How well do first-principles methods describe Ho7Au2Te2 (C2/m)?

Volume: calculated: r2SCAN 27.2 Å³/atom | measured: 26.95 Å³/atom (273 K, diffraction)